DFT results

Calculations on CuScB (Cmcm) with DFT-r2SCAN yield a mean Sc Bader volume of 9.8 Å3, a mean Cu Bader volume of 15.9 Å3 and a mean B Bader volume of 11.8 Å3.

Calculations on Hf2Ta2Rh (I4/mmm) with DFT-r2SCAN yield a formation energy per atom of -0.37 eV per atom.

Calculations on CaSrGe (P6̄2m) with DFT-r2SCAN yield a mean atomic volume of 30.6 Å^3/atom. Measurements on CaSrGe (Pnma) find a volume of 30.77 Å³/atom (diffraction).

Calculations on V₄YGd₃O₁₆ (C222) with DFT-r2SCAN yield an effective density of states in the valence band at 300 K of 4.3e+20 per cm³, a separation of the two highest valence bands in the VBM spin channel of 0.00 eV and an energy offset to the valence-band maximum of the other spin channel of 0.00 eV.

Calculations on SrPdGa2 (R-3m) with DFT-r2SCAN yield an Im ε_inter at ħω = 0.5 eV of 51, an Im ε_inter at ħω = 0.75 eV of 32, an Im ε_inter at ħω = 1 eV of 21, an Im ε_inter at ħω = 1.25 eV of 11, an Im ε_inter at ħω = 1.5 eV of 7.9 and an Im ε_inter at ħω = 2 eV of 4.7.

Calculations on Mo2Ru3Ga (P4/mmm) with DFT-r2SCAN yield a small-sphere absorption in water over the 400–700 nm range of 8.4 μm²/μm³ and a small-sphere absorption in water over the 700–1350 nm range of 3.7 μm²/μm³.

With DFT-r2SCAN, we obtain for Ir₆NbHf (P4/mmm) a real part of the dielectric constant at a wavelength of 633 nm of 18 and an ε″(633 nm) of 25.

Calculations on Ga₂V₅Ge (I4/mcm) with DFT-r2SCAN yield a size of the Ge NMR quadrupolar coupling CQ of 10.3 MHz and a highest-frequency Ge NQR line of 1.72 MHz.

With DFT-r2SCAN, we obtain for Sc5Zn2Ga5 (Immm) a real part of the dielectric constant at a wavelength of 633 nm of 0.19 and an ε″(633 nm) of 23.

Calculations on C₂I₂F₄ (P2₁/c) with r2SCAN+rVV10 yield an electron effective mass of 1.20 m0.

Calculations on Mg2AuZn (Cmcm) with DFT-r2SCAN yield a hyperbolic bandwidth of 0.00 eV and an average interband contribution to Im(ε) in the 800–2500 nm range of 51.

Calculations on C6H14Bi2I8N2O4S2 (P21) with r2SCAN+rVV10 shifted to the HSE06 gap yield a direct absorption edge (α = 1 μm⁻¹) of 3.16 eV, a theoretical absorption onset relative to the band gap of 0.01 eV, a direct absorption edge (α = 10 μm⁻¹) of 3.41 eV, a direct-transition absorption coefficient α(589 nm) of 0.00 per μm and a maximum theoretical PV efficiency for a 0.5-micrometer-thick absorber (direct absorption only) of 3.0 %.